{"formula": "Lu2C3N6", "sg": "R32", "experimental value": "volume = 15.16 Å³/atom (293 K, diffraction)", "xc": "PET-OMAD-S (machine-learned potential)", "mean atomic volume [Å3/atom]": 14.7}
{"formula": "AlIr2Zn", "sg": "P4/mmm, No. 123", "xc": "SevenNet-0 (machine-learned potential)", "mean atomic volume [Å3/atom]": 14.1}